Formula & Symmetry & System & Functional & Remark & Result & experiment \\
\hline
TiCdSeO6 & #149 & - & r2SCAN+rVV10 & doubtful & reciprocal of the direction-averaged inverse hole effective mass 1.976 m0 & - \\
Ga2S2Te & #109 & +1.5% (110) biaxial strain, out-of-plane dimension fixed & MS0 & - & energy difference ΔE with respect to the unstrained lattice 2.084 meV per atom; mean in-plane stress (negative in compression) 0.994 GPa & - \\
CdCaH2O2F2 & #6 & - & r2SCAN & - & mean interatomic distance between calcium and its 6 nearest neighbouring atoms 2.312 Å; mean interatomic distance between cadmium and its 6 nearest neighbouring atoms 2.303 Å & - \\
ordered GaSb0.5As0.5 & #8 & - & HSE06 & - & enthalpy of mixing ΔH_mix from the P63mc end members GaAs and GaSb 33.79 meV per atom & - \\
CaMgBiCl & R-3m & - & rVV10 & - & reciprocal of the direction-averaged inverse hole effective mass 0.271 m0; shear modulus (VRH average) 19.68 GPa; isotropic Young's modulus in the Voigt–Reuss–Hill (VRH) scheme 50.31 GPa; C11 60.67 GPa; C12 27.91 GPa & - \\
Co2MnMg & #123 & (001) in-plane biaxial strain of -1.5% & HSE06 & doubtful: it relaxed to a cell whose proportions differ from the given one's by over 8% & calculated electronic band gap 0.00 eV & - \\
CsSbTe2 & #160 & - & PBEsol & - & C33 51.34 GPa; C44 17.51 GPa; Hill-averaged Poisson ratio 0.279; longitudinal sound speed in the polycrystalline material 2.914 km/s; transverse acoustic velocity vT in polycrystalline form 1.614 km/s; Debye temperature ΘD from the average sound velocity 158.9 K & - \\
TiPb2O6 & P-31m & - & LDA & - & enthalpy of formation -1.83 eV/atom & - \\
Tl2PdCl6 & #225 & - & r2SCAN & doubtful & average high-frequency dielectric constant 4.462; directionally averaged long-wavelength refractive index 2.112 & - \\
K3Cl2Br & #164 & - & r2SCAN & - & mean atomic volume 32.7 Å^3/atom & - \\
In2ZnLa3 & #123 & +2.25% (001) biaxial strain, out-of-plane dimension fixed & PBEsol & - & calculated electronic band gap 0.00 eV & - \\
Cu3TaS2Te2 & Cmm2 & - & r2SCAN & - & Debye temperature ΘD from the average sound velocity 232.7 K & - \\
Hf2GaAs3 & P-4m2 & - & SevenNet-0 (machine-learned potential) & - & C44 13.78 GPa; Hill-averaged Poisson ratio 0.377; longitudinal sound speed in the polycrystalline material 3.922 km/s; transverse acoustic velocity vT in polycrystalline form 1.742 km/s; Debye temperature ΘD from the average sound velocity 219.8 K & - \\
chalcopyrite AlAgSe2 & #122 & - & r2SCANh+SOC & - & calculated electronic band gap 2.38 eV & band gap = 2.55 eV \\
YHf2Al6 & P6/mmm & - & HSE06 & - & calculated electronic band gap 0.00 eV & - \\
RuTa2Ti & #216 & external pressure of 9 GPa & AM05 & - & mean atomic volume 15.2 Å^3/atom & - \\
HgBe3S4 & #215 & - & PET-OMAD-S (machine-learned potential) & - & average lattice thermal conductivity at 300 K 10.36 W/m·K; directionally averaged lattice thermal conductivity at 300 K without isotope scattering 10.53 W/m·K & - \\
MnAlSi & I4/mmm & - & PET-OMat-S (machine-learned potential) & - & shear modulus (VRH average) 39.30 GPa; isotropic Young's modulus in the Voigt–Reuss–Hill (VRH) scheme 106.9 GPa; C11 214.3 GPa; C12 108.0 GPa; C13 69.10 GPa; C33 222.0 GPa & - \\
Al4CuTi & #156 & - & PET-OMAD-S (machine-learned potential) & - & minimum optical phonon frequency ω_min at the Γ point (imaginary modes negative) 70.61 cm^-1 & - \\
ordered IrIn0.5Al0.5 & #123 & - & RPA@r2SCAN & - & enthalpy of formation -0.56 eV/atom & - \\
Pt2TiYCa & #119 & - & HSE06 & - & mean atomic volume 22.9 Å^3/atom & - \\
Ca2BaO3 & #71 & - & HSE06 & - & minimum optical phonon frequency ω_min at the Γ point (imaginary modes negative) -84.19 cm^-1 & - \\
AlPdHf4 & #97 & - & HSE06 & - & minimum optical phonon frequency ω_min at the Γ point (imaginary modes negative) 62.67 cm^-1 & - \\
K6B2As3P & #1 & - & r2SCAN & - & average high-frequency dielectric constant 4.228; directionally averaged long-wavelength refractive index 2.056 & - \\